DFT results

Q: What does PBE0 give for ZnAl₃AsSe₄ (P1)?
A: The calculated bandgap energy is 4.0 eV.

Task: estimate the PET-OMat-S (machine-learned potential) result for cadmium zirconium nitride (CdZrN₂) (I4₁/amd).
Answer: modulus of rigidity (Hill average) 76.52 GPa, Young's modulus (Voigt–Reuss–Hill average) 199.5 GPa, elastic stiffness coefficient c11 289.7 GPa, elastic stiffness coefficient c12 159.2 GPa, elastic stiffness coefficient c13 124.9 GPa and elastic stiffness coefficient c33 186.2 GPa

Task: estimate the DFT-LDA result for CuIn₂AsSe₂ (I4̄m2).
Answer: volume 25 Å^3/atom

Q: What does GGA-PBEsol give for Ta₃NbFe₄Co₄Ga₄ (P4̄3m) (+3% (111) biaxial strain)?
A: The net magnetization is 0.3 μB per atom.

Task: estimate the rVV10 result for W₄S₂Te₃Se₃ (Pm).
Answer: K_0 49 GPa

Q: What does rVV10 give for In (I4/mmm)?
A: The electronic density of states near the Fermi level (within about 0.2 eV) is 0.477 states/eV per atom and the average band velocity magnitude at E_F is 13.72 10⁵ m/s.

Task: estimate the MS-PBEl result for nickel tantalum bromide (NiTa₂Br₁₂) (P1̄) (remark: doubtful: it includes the strain energy of another functional's geometry).
Answer: ΔE_f -0.7 eV atom⁻¹

Q: What does PET-MAD-S 1.6 (machine-learned potential) give for Hf₅SSe₅Te₄ (P3m1) (remark: doubtful: it includes the strain energy of another functional's geometry)?
A: The ΔE_f is -1.3 eV atom⁻¹.

Task: estimate the HSE result for intermetallic Hf₃Pd₅ (P4/mmm).
Answer: electronic density of states near the Fermi level (within about 0.2 eV) 0.337 states/eV per atom

Q: What does PET-OMat-S (machine-learned potential) give for magnesium copper indium sulfide (MgCu₂In₂S₅) (P1) (ordered, space group P1)?
A: The K_0 is 60 GPa.

Q: What does r²SCAN give for CsBrF₂ (R3̄m)?
A: The elastic stiffness coefficient c11 is 20.84 GPa, the elastic stiffness coefficient c12 is 13.38 GPa, the elastic stiffness coefficient c13 is 11.08 GPa, the elastic stiffness coefficient c33 is 11.98 GPa and the elastic stiffness coefficient c44 is -0.46 GPa.

Q: What does rVV10 give for C₁₄H₂₄Ge₂ (C2/m)?
A: The volume is 10 Å^3/atom.

Q: What does evGW0@r²SCAN give for lead cadmium selenide (Pb₆CdSe₇) (I4/mmm)?
A: The calculated min. direct gap is 0.960 eV.

Q: What does MACE-MPA-0+D3(BJ) (machine-learned potential) give for Mg₂In₂S₃Te₂ (P3̄m1) (remark: without LO-TO splitting)?
A: The highest optical phonon frequency at Γ is 388 cm⁻¹.

Task: estimate the r²SCAN result for Ba2MgN6Si6O6 (R-3).
Answer: electron effective mass m* 0.56 m₀

Q: What does HSE give for scandium hafnium nitride (Sc₃Hf₂N₄) (R3̄m) (ε_[0001] = +0.5%, uniaxial)?
A: The volume is 13 Å^3/atom.

Task: estimate the GAM result for intermetallic MnPd₅Bi (P4/mmm) (parallel spin alignment).
Answer: largest on-site spin moment 4.266 μ_B

Task: estimate the WC result for Pb₃SnSeSTe₂ (Pm) (Pm site ordering, fraction of unlike pairs = 20%) (remark: doubtful: it includes the strain energy of another functional's geometry).
Answer: ΔE_f -0.5 eV atom⁻¹

Task: estimate the r²SCAN result for intermetallic Rh₅Pd (P3̄m1).
Answer: crystallographic density D_x 12.31 g/cm^3, average nearest-neighbor distance 2.678 Å, cell length a 2.702 Å, lattice parameter c 13.25 Å and average distance from the Rh site to its 12 nearest neighbors 2.698 Å

Q: What does GGA-PBEsol give for Al (aluminum) (Im3̄m)?
A: The volume is 17 Å^3/atom.
Measurements on Al (Fm-3m) find a volume of 16.60 Å³/atom (diffraction).

Task: estimate the GGA-PBEsol result for MgBeZn2O4 (I-42m).
Answer: directionally averaged hole effective mass (harmonic mean) 0.824 m₀, modulus of rigidity (Hill average) 57.85 GPa, Young's modulus (Voigt–Reuss–Hill average) 154.2 GPa, elastic stiffness coefficient c11 204.1 GPa and elastic stiffness coefficient c12 128.0 GPa

Task: estimate the DFT-LDA result for USb₂ (uranium diantimonide) (P4/nmm).
Answer: net magnetization 0.0 μB per atom

Task: estimate the MACE-MPA-0 (machine-learned potential) result for yttrium titanium antimonide (Y₅Ti₃Sb₈) (R3̄m).
Answer: lowest zone-centre optic mode frequency (negative when imaginary) 21.04 cm⁻¹

Q: What does r²SCAN give for tetragonal CaTiO3 (I4/mcm) (+1.5% uniaxial strain along [110], other dimensions held)?
A: The elastic strain energy is 2.561 meV/atom and the σ_uniaxial (tensile > 0) is 4.786 GPa.